1. GdCo2Ge2 (space group I4/mmm), on the lattice of NpCo2Ge2: PBEsol+U density of states N(E) averaged over approximately E$_{F}$ ± 0.2 eV 0.642 states/eV per atom, spin polarization ratio near the Fermi energy 12.41 %, largest atomic spin magnetic moment 7.072 μ_B
2. W$_{2}$MoS$_{2}$Se$_{2}$Te$_{2}$ (space group P3m1): HSE06+D3(BJ) (remark: doubtful: it includes the strain energy of another functional's geometry) formation energy from the elements -0.57 eV atom⁻¹
3. double perovskite Ca$_{3}$WO$_{6}$: hybrid DFT (HSE06) a-axis length 5.543 angstrom, b-axis length 5.820 angstrom, lattice constant c 9.732 angstrom, density 5.135 g/cc, ⟨d$_{NN}$⟩ 2.037 angstrom, cell angle beta (conventional cell) 124.5 deg [measured: a = 5.54, b = 5.79 Å (powder XRD, on the paper's own axes)]
4. AuSe$_{2}$Br$_{6}$ (space group P$\bar{1}$), at 1 GPa: rev-vdW-DF2 density of states N(E) averaged over approximately E$_{F}$ ± 0.2 eV 0.312 states/eV per atom